Computed values

Cd1 O2 Zn1 in No. 123, pressure: 3 GPa
functional: PET-OMat-S (machine-learned potential)
volume: 11.9 Å³/atom

C1 Si1 Ta1 V1 in No. 160, uniaxially strained by -2% along [0001]
functional: DFT-PBE
volume: 12.9 Å³/atom

S1 Ta1 Te1 in No. 216
functional: DFT-PBEsol
volume: 23.7 Å³/atom

Ge2 Sn1 Te3 in No. 8
functional: PET-OMat-S (machine-learned potential)
volume: 30.4 Å³/atom

Co3 Cu1 in No. 139, +1.6% isotropic strain within the (110) plane
functional: PET-OMat-S (machine-learned potential)
volume: 11.3 Å³/atom

Hf1 Nb2 O8 Ti1 in No. 6, uniaxially strained by -1.2% along [100]
functional: DFT-PBEsol
volume: 11.5 Å³/atom

Co1 F6 Mg1 Sr1 in No. 163
functional: PBE+U
volume: 14.5 Å³/atom

La2 O6 S1 in No. 15, +0.8% isotropic strain within the (010) plane
functional: DFT-PBE
volume: 14.1 Å³/atom

Ge2 Ni1 Pt1 in No. 11
functional: optB88-vdW
volume: 15.7 Å³/atom

2H-SnS2, pressure: 1.5 GPa
functional: PET-MAD-S 1.6+D3(BJ) (machine-learned potential)
volume: 22.0 Å³/atom

β-Ag2Te in P21/c, +1.6% biaxial strain in the (010) plane
functional: DFT-PBEsol
volume: 22.0 Å³/atom
observed: unstrained Ag2Te (P21/c): volume = 22.61 Å³/atom (diffraction)

rutile TiO2 in No. 136, +3% isotropic strain within the (110) plane
functional: Buckingham (force field)
volume: 10.6 Å³/atom
observed: unstrained TiO2 (P42/mnm): volume = 10.41 Å³/atom (diffraction)

2H-AlP
functional: r2SCAN+D4
volume: 20.3 Å³/atom

TaGeSi in Fdd2
functional: DFT (r2SCAN)
volume: 15.4 Å³/atom

PbPdS2 in Imma
functional: DFT (r2SCAN)
volume: 22.4 Å³/atom

Pb5 S2 Se2 Te1 in No. 119, pressure: 0.5 GPa
functional: DFT-PBEsol
volume: 31.4 Å³/atom